Calculated properties

Task: estimate the GW (G0W0@LDA) result for CuAu-I GaAlAs2.
Answer: calculated lowest direct bandgap 1.276 eV

Q: What does GFN1-xTB (tight binding) give for MoWS4 (P-6m2) (+2% biaxial strain in the (0001) plane) (remark: doubtful: it relaxed to a cell whose proportions differ from the given one's by over 8%)?
A: The calculated lowest direct bandgap is 0.913 eV.
When unstrained MoWS4 (alloy, P63/mmc) is measured, the smallest direct gap is 1.92 eV (80 K, reflectance).

Task: estimate the PBE0@PBE result for WMoS2Se2 (#156) (1 GPa).
Answer: calculated lowest direct bandgap 2.543 eV
As measured, WMoS2Se2 (alloy, P63/mmc) has an optical gap of 1.74 eV (nanostructure, UV-Vis absorbance).

Task: estimate the PBE0@PBE result for CdZnW2O8 (#3).
Answer: calculated lowest direct bandgap 5.463 eV

Q: What does B3LYP give for GeSnO3 (#221)?
A: The calculated lowest direct bandgap is 3.982 eV.

Q: What does WC give for GaIn3O6 (#8)?
A: The calculated lowest direct bandgap is 1.036 eV.

Task: estimate the BLYP result for SnGeSi2O8 (Imm2).
Answer: calculated lowest direct bandgap 2.541 eV

Q: What does HSEsol give for K2Au2GeSe4 (Fddd)?
A: The calculated lowest direct bandgap is 2.082 eV.

Q: What does rev-vdW-DF2 give for In3Ga2AlN6 (#8) (12 GPa)?
A: The calculated lowest direct bandgap is 0.769 eV.

Q: What does r2SCAN give for ZrGeO4 (Cmmm)?
A: The calculated lowest direct bandgap is 1.930 eV.

Q: What does vdW-DF-cx give for a freestanding sheet of W2S3Se (+2% uniaxial strain along the shortest lattice vector)?
A: The calculated lowest direct bandgap is 1.754 eV.

Task: estimate the HSE06@PBE result for SnZnSe2 (#187).
Answer: calculated lowest direct bandgap 1.538 eV

Q: What does HSE06@PBE give for HfZr3O8 (P-4m2) (+0.8% uniaxial strain along [110])?
A: The calculated lowest direct bandgap is 6.152 eV.

Task: estimate the HSEsol result for TiGe (#216) (remark: doubtful: the step to a band edge, which was taken from another method's bands, may not hold here).
Answer: calculated lowest direct bandgap 0.773 eV

Task: estimate the PBE result for a sheet of CuI (-3% uniaxial strain in its plane, at right angles to a shortest lattice vector).
Answer: calculated lowest direct bandgap 2.005 eV

Q: What does rSCAN give for MgGeO2 (#36)?
A: The calculated lowest direct bandgap is 2.793 eV.